{"compound": "tetragonal zinc tin antimonide", "space_group": "No. 122", "method": "r2SCAN meta-GGA", "mean atomic volume [Å^3/atom]": 31.5}
{"compound": "hexagonal RbLuMg₃Se₅", "space_group": "No. 186", "method": "r²SCAN+rVV10", "mean atomic volume [Å^3/atom]": 27.4}
{"compound": "monoclinic Ir₂SbAsTe₂", "space_group": "No. 4", "method": "r²SCAN+rVV10", "mean atomic volume [Å^3/atom]": 20.9}
{"compound": "DyMg7", "space_group": "R-3m", "system": "no spin", "method": "DFT (PBE)", "mean atomic volume [Å^3/atom]": 24.0}
{"compound": "triclinic NHCl₄", "space_group": "No. 2", "method": "r²SCAN+D4", "mean atomic volume [Å^3/atom]": 22.5}
{"compound": "orthorhombic Sr₃TiO₅", "space_group": "No. 71", "system": "without spin polarization", "method": "r²SCAN+U+rVV10", "mean atomic volume [Å^3/atom]": 14.5}
{"compound": "tetragonal Rb₂NbCl₆", "space_group": "No. 139", "method": "r²SCAN+rVV10", "mean atomic volume [Å^3/atom]": 27.5}
{"compound": "tetragonal BaPtSn₂Sb", "space_group": "No. 107", "method": "r2SCAN meta-GGA", "mean atomic volume [Å^3/atom]": 27.4}
{"compound": "rhombohedral HfFe₄Si₃", "space_group": "No. 166", "method": "DFT (PBE)", "mean atomic volume [Å^3/atom]": 11.7}
{"compound": "monoclinic CsK₂Lu₃O₆", "space_group": "No. 12", "method": "HSE06 hybrid DFT", "mean atomic volume [Å^3/atom]": 16.3}
{"compound": "cubic KMoO₃", "space_group": "No. 221", "method": "r²SCAN+U", "mean atomic volume [Å^3/atom]": 12.2}
{"compound": "HgIn2GeTe4", "space_group": "I-42m", "method": "r²SCAN+rVV10", "mean atomic volume [Å^3/atom]": 30.2}
{"compound": "NaZnP", "space_group": "P4/nmm", "method": "HSE06 hybrid DFT", "mean atomic volume [Å^3/atom]": 18.9}
{"compound": "orthorhombic Mg₂ZrSe₄", "space_group": "No. 65", "method": "r2SCAN meta-GGA", "mean atomic volume [Å^3/atom]": 23.5}
{"compound": "monoclinic Ac₂O₂Se", "space_group": "No. 11", "method": "DFT (PBE)", "mean atomic volume [Å^3/atom]": 24.6}
{"compound": "Mn4NBr5", "space_group": "I-4", "method": "r²SCAN+U+rVV10", "mean atomic volume [Å^3/atom]": 26.8}
{"compound": "cubic uranium(VI) oxide", "space_group": "No. 221", "method": "HSE06 hybrid DFT", "mean atomic volume [Å^3/atom]": 17.3, "measured": "volume 18.06 Å³/atom (diffraction)"}
{"compound": "monoclinic Bi₄O₅Te", "space_group": "No. 12", "method": "r²SCAN+rVV10", "mean atomic volume [Å^3/atom]": 19.2}
{"compound": "orthorhombic ZrPd₃Si₃", "space_group": "No. 63", "method": "DFT (PBE)", "mean atomic volume [Å^3/atom]": 15.3, "measured": "volume 14.91 Å³/atom (295 K, diffraction)"}
{"compound": "monoclinic Fe₅CrO₈", "space_group": "No. 12", "method": "r²SCAN+U", "mean atomic volume [Å^3/atom]": 10.7}
{"compound": "monoclinic BaCO3", "space_group": "P21/m", "method": "DFT (PBE)", "mean atomic volume [Å^3/atom]": 16.2, "measured": "BaCO3 (Pnma): volume 15.19 Å³/atom (diffraction)"}
{"compound": "orthorhombic BaP₂", "space_group": "No. 20", "method": "r²SCAN+rVV10", "mean atomic volume [Å^3/atom]": 29.6}
{"compound": "orthorhombic Y₃GaSi", "space_group": "No. 26", "method": "r2SCAN meta-GGA", "mean atomic volume [Å^3/atom]": 24.6}
{"compound": "Ag2HgF12", "space_group": "R-3", "method": "DFT (PBE)", "mean atomic volume [Å^3/atom]": 17.1}